Calculations on C36 TiCo2 (space group P63/mmc) with DFT-PBEsol yield a cell length a of 4.641 angstrom, a c-axis lattice parameter of 15.11 angstrom, a D_calc of 7.813 g/cc and an average nearest-neighbor distance ⟨dNN⟩ of 2.436 angstrom. As measured, it has a = 4.73, c = 15.41 Å (C36, Co-rich).
With RPBE, we obtain for a free-standing 2D crystal of Pt1 Se2 an in-plane ⟨Y2D⟩ of 61.52 N/m.
With DFT-r2SCAN, we obtain for Ge2 Ni1 Pd1 (space group Pmn2_1, #31) (ε_biax = +1.2% in the (001) plane) a density of states within about 0.2 eV of the Fermi energy of 0.274 states/eV per atom.
With DFT-PBEsol, we obtain for CoNi3Ge2Si2 (space group P4mm) (+0.8% uniaxial strain along [001]) a cell length a of 4.476 angstrom, a c-axis lattice parameter of 4.799 angstrom, a D_calc of 7.538 g/cc, an average nearest-neighbor distance ⟨dNN⟩ of 2.367 angstrom, a distance from nickel to the closest atom in its first coordination shell of 2.320 angstrom and a largest Ni–ligand distance in the first coordination shell of 2.724 angstrom.
Calculations on C1 N1 Zr2 (space group C2/c, #15) with DFT-PBEsol yield a density of states within about 0.4 eV of the Fermi energy of 0.256 states/eV per atom and an energy relative to the C2/m ordering of -0.261 meV/atom.
Calculations on MgZn3O4 (space group P3m1) (-1.2% biaxial strain in the (0001) plane) with DFT-PBE yield a minimum optical phonon frequency ω_min at the Γ point (imaginary modes negative) of 74.55 1/cm.
With GLLB-SC, we obtain for ordered In0.5Ga0.5N (space group P3m1, #156) (ε_biax = -1.2% in the (0001) plane) a theoretical Eg (direct) of 0.870 eV. Measurements on In0.5Ga0.5N (alloy, wurtzite, P63mc) find a band gap of 1.75 eV (film, 295 K, optical absorption).
Calculations on Na2 Ni1 O7 V2 (space group P1, #1) with PBE+U yield a formation energy from the elements of -2.15 eV/atom.
With DFT-PBEsol, we obtain for Ge2 Pb1 S3 (space group Immm, #71) a V/N of 21.3 Å³ per atom.
Calculations on Cr1 N3 Sr3 (space group P6_3/m, #176) (under uniaxial strain of +2% in the [0001] direction) with SevenNet-l3i5 (machine-learned potential) yield a ΔE vs. the undeformed cell of 0.411 meV/atom and a uniaxial stress σ (positive in tension) of 0.289 GPa.
With DFT-PBEsol, we obtain for B1 NaI (ε_biax = +1% in the (111) plane) a cell length a of 6.427 angstrom, a D_calc of 3.751 g/cc, an average nearest-neighbor distance ⟨dNN⟩ of 3.214 angstrom, a distance from iodine to the closest atom in its first coordination shell of 3.214 angstrom, a largest I–ligand distance in the first coordination shell of 3.214 angstrom and a perpendicular strain ε⊥ along the (111) normal of -0.957 %. As measured, unstrained NaI (Fm-3m) has a density of 3.67 g/cm³. As measured, unstrained NaI (rocksalt, Fm-3m) has a = 6.473 Å (298 K).
With vdW-DF-cx, we obtain for Fe1 I2 P2 Ta1 (space group P-6m2, #187) (ε_biax = +1.6% in the (0001) plane) a net magnetic moment μ of 0.24 μ_B/atom.
With DFT-PBE, we obtain for InAl2 (space group I4/mmm) a theoretical band gap of 0.00 eV.
Calculations on S1 Se5 Sn3 (space group P3m1, #156) with PET-OMAD-S (machine-learned potential) (remark: doubtful: it includes the strain energy of another functional's geometry) yield a formation energy from the elements of -0.35 eV/atom.
Calculations on wurtzite AlAs (space group P63mc) with DFT-PBEsol (remark: doubtful) yield a V/N of 22.9 Å³ per atom. Experimentally, AlAs (F-43m) has a volume of 22.67 Å³/atom (diffraction).
With GW (G0W0 from PBE), we obtain for wurtzite AlN (space group P6_3mc, #186) (-1.5% (0001) biaxial strain, out-of-plane dimension fixed) a theoretical band gap of 5.88 eV. Experimentally, unstrained AlN (adamantine, P63mc) has a band gap of 6.2 eV (300 K).
Calculations on Cu2 Sc1 (space group I4/mmm, #139) (pressurized to 15 GPa) with RPBE yield a theoretical band gap of 0.00 eV.
With HSE06@PBE, we obtain for Al1 Ga2 In1 O6 (space group Cm, #8) a theoretical band gap of 3.27 eV.
With DFT-PBE, we obtain for GeBiGaTe4 (space group I-4m2) (on the lattice of GeBiSbTe4) an average nearest-neighbor distance ⟨dNN⟩ of 3.047 angstrom and an average distance from the Ga site to its 6 nearest neighbors of 3.058 angstrom.
With PET-OMAD-S (machine-learned potential), we obtain for Bi3 Ga2 In1 (space group P3m1, #156) a shear modulus (VRH average) of 14.96 GPa, a Young's modulus E in the Hill approximation of 39.60 GPa, an elastic stiffness constant C11 of 59.87 GPa, an elastic stiffness constant C12 of 27.51 GPa, an elastic stiffness constant C13 of 23.70 GPa and an elastic stiffness constant C33 of 68.27 GPa.
Calculations on Pb1 Sc2 Se4 (space group Pnma, #62) with DFT-PBE yield a theoretical band gap of 1.19 eV.
Calculations on Ag1 Co1 Y2 (space group P4/mmm, #123) with DFT (LDA) yield a net magnetic moment μ of 0.05 μ_B/atom.
With DFT-PBEsol, we obtain for Al2 Au3 Cu2 Pd2 (space group P3m1, #156) (+1.5% strain along the [0001] axis, no transverse cell relaxation) an average nearest-neighbor distance ⟨dNN⟩ of 2.593 angstrom, a distance from gold to the closest atom in its first coordination shell of 2.570 angstrom and a largest Au–ligand distance in the first coordination shell of 3.139 angstrom.
With GFN1-xTB (tight binding), we obtain for wurtzite BN (ε_biax = -1% in the (10-10) plane) (remark: without LO-TO splitting) a highest-frequency Γ mode without LO–TO splitting of 1049 1/cm. Experiment gives unstrained BN (hexagonal, P63/mmc) a highest zone-centre phonon of 1370 cm⁻¹ (Lorentz oscillator parameters from literature infrared data).
With DFT-r2SCAN, we obtain for C1 Si1 Ta1 Ti1 (space group R3m, #160) (pressurized to 6 GPa) a density of states within about 0.2 eV of the Fermi energy of 0.524 states/eV per atom and an avg. Fermi velocity vF of 4.836 10⁵ m/s.
With PBE+U, we obtain for O7 Rb6 Ti1 V1 (space group Pc, #7) a net magnetic moment μ of 0.07 μ_B/atom.
Calculations on CsCl-type RbBr (space group Pm-3m) with GW (G0W0 from PBE) yield a theoretical band gap of 6.49 eV. Experimentally, RbBr (rocksalt, Fm-3m) has a band gap of 7.4 eV.
Calculations on Ge2 Ir1 Mo1 (space group P2_1, #4) with PET-OMAD-S (machine-learned potential) yield a formation energy from the elements of -0.22 eV/atom.
Calculations on Br6 K2 Se1 (space group Fm-3m, #225) (ε_biax = +0.5% in the (001) plane) with DFT-PBEsol yield a V/N of 30.9 Å³ per atom. In experiments on unstrained Br6 K2 Se1 (Fm-3m), the volume is 30.91 Å³/atom (diffraction).
Calculations on Cd1 Mg1 Te4 Zn2 (space group Pm, #6) with DFT-PBEsol yield a K0 of 43 GPa.
Calculations on CdI2-type FeBr2 (space group P-3m1) (+2% uniaxial strain along [11-20]) with DFT (LDA) yield a V/N of 22.8 Å³ per atom. As measured, unstrained FeBr2 (P-3m1) has a volume of 25.63 Å³/atom (293 K, diffraction).
Calculations on Ruddlesden-Popper Sr2SnO4 (space group I4/mmm, #139) (+2.4% (100) biaxial strain, out-of-plane dimension fixed) with DFT-PBEsol yield a conduction-band effective mass of 0.34 m0.